Simulation summary

NiCs₂Cl₅ (I4mm) was studied in SOGGA, where its V/N equals 31.2 A^3/atom.
Within PBEsol, Pb₆Se₅Te (P3̄m1) is found to have a V/N of 29.2 A^3/atom.
Within SevenNet-0 (machine-learned potential), ilmenite-type ZnGeO₃ is found to have a V/N of 10.4 A^3/atom.
Within PBEsol, TaPd2Cu (P4/mmm) is found to have a V/N of 14.4 A^3/atom.
NbTaNaKS₆ (P1) was studied in r²SCAN, where its V/N equals 23.3 A^3/atom.
ZnTl₂SiTe₄ (I4̄2m) was studied in PBEsol, where its V/N equals 29.1 A^3/atom.
AlAu₃Mn₂ (P4mm) was studied in PBEsol, where its V/N equals 15.7 A^3/atom.
Sn₄GeS₄Se₆ (Cm) was studied in r²SCAN+D3(BJ), where its V/N equals 24.4 A^3/atom.
W2NbGe2Si4 (Fmm2) was studied in SevenNet-0 (machine-learned potential), where its V/N equals 14.7 A^3/atom.
Within r²SCAN+D4, LaPTe (Pnma) is found to have a V/N of 27.4 A^3/atom.
Co₄W₃VGe₄ (Pm) was studied in r²SCAN, where its V/N equals 13.0 A^3/atom.
MoW₄Nb (P3m1) was studied in PET-OMAD-S (machine-learned potential), where its V/N equals 15.9 A^3/atom.
Within SevenNet-0 (machine-learned potential), PbCo₄Mn₂Sb (P4/mmm) is found to have a V/N of 13.8 A^3/atom.
Within PET-MAD-S 1.6 (machine-learned potential), Pb4SSe2Te (P4/mmm) is found to have a V/N of 30.4 A^3/atom.
Within SevenNet-0 (machine-learned potential), Y₂SrO₄ (Cmcm) is found to have a V/N of 15.3 A^3/atom. Experimentally, Y2SrO4 (Pnma) has a volume of 14.58 Å³/atom (diffraction).
LaOH (F-43m) was studied in r²SCAN+rVV10, where its V/N equals 15.1 A^3/atom.
Within MACE-MPA-0 (machine-learned potential), AgCuAl (I4mm) is found to have a V/N of 14.7 A^3/atom.
Within r²SCAN, In₃Hg₂ZnP₃S₃ (Cm) is found to have a V/N of 24.8 A^3/atom.
Within PBEsol, Nb₃Ti₇ (C2/m) is found to have a V/N of 16.7 A^3/atom.
ZrTl2Ga (Fmmm) was studied in PET-MAD-S 1.6 (machine-learned potential), where its V/N equals 21.8 A^3/atom.
Within HSE06, CoY₆Br₁₀ (P1̄) is found to have a V/N of 32.2 A^3/atom.
Within PBEsol, NaS (I4/mmm) is found to have a V/N of 28.4 A^3/atom. As measured, NaS (R-3m) has a volume of 26.23 Å³/atom (diffraction).
L12 Fe3Ni (Pm-3m) was studied in EAM (force field), where its V/N equals 11.6 A^3/atom.
Within PBEsol, V6Cr3MoAl2 (I4mm) is found to have a V/N of 13.0 A^3/atom.
Ag₂LiPSe₄ (I4̄2m) was studied in r²SCAN+D4, where its V/N equals 24.4 A^3/atom.
GaAlZnSe₂S₂ (P222) was studied in r²SCAN, where its V/N equals 22.2 A^3/atom.
Within r²SCAN+D3(BJ), VHf₂S₄Se₂ (C2/m) is found to have a V/N of 21.8 A^3/atom.
ZnLiNaTe₂ (P3m1) was studied in PBEsol, where its V/N equals 25.5 A^3/atom.
Within PBEsol, Zn2Sn2P2BiSb (P1) is found to have a V/N of 26.8 A^3/atom.
RuLiO₃ (P2₁/m) was studied in r²SCAN, where its V/N equals 11.5 A^3/atom.
Within r²SCAN, HgCd₂S₂Te (I4̄m2) is found to have a V/N of 28.6 A^3/atom.
Within r²SCAN+D3(BJ)-ATM, Mo2P3 (Amm2) is found to have a V/N of 15.4 A^3/atom.